Simulation summary

AuCuSn8 in C222 by GGA-PBE => unit-cell edge length a 6.655 Å, b lattice parameter 11.72 Å, cell parameter along the c axis 6.535 Å, calculated density 7.884 g/cm^3, mean NN distance 2.822 Å, separation of the closest pair of atoms 2.803 Å
2H-PbI2 by HSE06@PBE => calculated energy band gap 2.80 eV; vs observed: band gap = 2.3 eV (hexagonal, 300 K, direct)
(010) NiAg2Cu2Al5 surface in Cm, 6.1 Å slab by GGA-PBE => WF 4.53 eV
PbSbS2Br in C2/m, As substituting for S (4-fold site), 1 in 12 by r²SCAN (remark: doubtful) => substitution energy E_sub 1.55 eV
(001) baddeleyite-type HfO2 surface, 7.9 Å slab by DFT-LDA => E_vac − E_VBM 7.40 eV
(10-10) Sc2In surface in P63/mmc, 4.3 Å slab by GGA-PBEsol => average DOS within approximately ±0.2 eV of the Fermi level 1.481 states/eV per atom
(100) rutile-type SiO2 surface, 4.2 Å slab by PBE0@PBE => calculated smallest valence-to-conduction band gap at the same k-point 7.273 eV; vs observed: bulk SiO2 (P42/mnm): optical gap = 8.75 eV (single crystal, 290 K, optical absorption threshold)
(100) SrAl4 surface in I4/mmm, 8.8 Å slab by GGA-PBE (remark: doubtful: it includes the strain energy of another functional's geometry) => γ_surf 0.79 J/m^2
CsRbAgInBr6 in F-43m, substitutional calcium on the silver site, substituted fraction x = 1/4 by GGA-PBEsol => substitution energy E_sub -4.22 eV
(110) Ta2W surface in P4/mmm, 9.2 Å slab by GGA-PBE (remark: doubtful) => average DOS within approximately ±0.2 eV of the Fermi level 0.959 states/eV per atom
Cr2In in I4/mmm, (101) surface, 8.6 Å film by r2SCAN+rVV10 (remark: doubtful: it includes the strain energy of another functional's geometry) => γ_surf 2.04 J/m^2
TaSiC2 in P3m1, As substituting for C (next to 1 Si and 3 Ta), 1 in 16 by optB88-vdW (remark: doubtful: it includes the strain energy of another functional's geometry) => substitution energy E_sub 2.45 eV
ReRu in P-3m1, (10-10) surface, 9.5 Å film by GGA-PBE => γ_surf 2.90 J/m^2
TaSi in Fm-3m by GGA-PBE => volume per atom 17.1 Å3/atom
C in R-3m by rev-vdW-DF2 => volume per atom 9.0 Å3/atom; vs observed: C (Fd-3m): volume = 5.67 Å³/atom (323 K, diffraction)
Y3AlN4 in R-3m by GGA-PBEsol => unit-cell edge length a 3.326 Å, cell parameter along the c axis 32.10 Å